We ran r²SCAN+rVV10 on the (10-14) surface of KYbSe2 [R-3m] and found that its work function Φ is 4.90 eV.
When a (11-2) slab of Hf4Rh5Ir [C2/m] is calculated with r²SCAN, the work function Φ is 4.41 eV.
When a (113) slab of Ni6InSi [P4/mmm] (no spin) is calculated with LDA, the work function Φ is 4.95 eV.
We ran r²SCAN on a (116) slab of HfTiSb [I4/mmm] and found that its work function Φ is 3.82 eV.
When a (032) slab of V2Mo13 [P-1] is calculated with r²SCAN, the work function Φ is 4.54 eV.
We ran r²SCAN on a (11-21) slab of Ti3NbAl2 [P-3m1] and found that its work function Φ is 3.88 eV.
When the (101) surface of Pr2MgIr2 [Immm] is calculated with r²SCAN, the work function Φ is 2.88 eV.
We ran r²SCAN on the (101) surface of Ag8Se [I4/mmm] and found that its work function Φ is 4.79 eV.
When a (021) slab of Sc6O5 [C2/m] is calculated with r²SCAN+rVV10, the work function Φ is 3.22 eV.
We ran r²SCAN on the (001) surface of SrMgNi2 [Pmma] (no spin) and found that its work function Φ is 3.17 eV.
When a (310) slab of Sr5Fe5O14 [C2/m] is calculated with r²SCAN, the work function Φ is 4.88 eV.
When a (301) slab of Ta11V4 [P42/mnm] is calculated with r²SCAN, the work function Φ is 3.91 eV.
When a (2-1-13) slab of Sc6O [R-3] is calculated with r²SCAN+rVV10, the work function Φ is 3.44 eV.
When the (103) surface of Pt2ZnAl [P4/mmm] is calculated with r²SCAN, the work function Φ is 4.67 eV.
When a (103) slab of SrCeIr4Ge4 [P4/mmm] is calculated with r²SCAN, the work function Φ is 3.94 eV.
When a (710) slab of Cu9Au5 [C2/m] is calculated with r²SCAN, the work function Φ is 4.93 eV.
When a (11-20) slab of Nb5Ga4 [P63/mcm] is calculated with r²SCAN, the work function Φ is 4.16 eV.
When a (100) slab of ThAuAl2 [Cmcm] is calculated with r²SCAN, the work function Φ is 3.85 eV.
We ran r²SCAN on a (110) slab of TiPd2 [I4/mmm] and found that its work function Φ is 4.43 eV.
When a (321) slab of Nb6OsPt [Pm-3] is calculated with r²SCAN, the work function Φ is 3.88 eV.
We ran r²SCAN+rVV10 on the (310) surface of Mo3Al2C [P4132] and found that its work function Φ is 4.43 eV.
We ran PBEsol on the (130) surface of Zr3Si [P42/n] and found that its work function Φ is 3.67 eV.
When a (001) slab of Sc4ZrN5 [I4/mmm] is calculated with r²SCAN, the work function Φ is 2.62 eV.
We ran r²SCAN on the (11-22) surface of Hf5Al3C [P63/mcm] and found that its work function Φ is 3.79 eV.
We ran r²SCAN on a (2-1-12) slab of Ba6Pd2Ag [P-31m] and found that its work function Φ is 2.30 eV.
When the (0001) surface of NiIrCl6 [P-31c] is calculated with r²SCAN+rVV10, the work function Φ is 6.93 eV.
We ran r²SCAN on a (11-21) slab of Pt3Be2 [P-3m1] and found that its work function Φ is 4.88 eV.
We ran r²SCAN on a (101) slab of La2Mn3ZnGe4 [P42/mcm] and found that its work function Φ is 3.98 eV.
We ran r²SCAN on the (121) surface of FeIr4 [I4/m] and found that its work function Φ is 5.31 eV.
We ran r²SCAN on a (101) slab of FeSi2 [P4/mmm] and found that its work function Φ is 4.59 eV. Measurements on FeSi2 (Cmce) find a work function of 4.7 eV (film, ultraviolet photoelectron spectroscopy).
When the (100) surface of RhAs3 [Im-3] is calculated with r²SCAN+rVV10, the work function Φ is 5.10 eV.
When a (0001) slab of Ir3Si2 [P-3m1] is calculated with LDA, the work function Φ is 5.46 eV.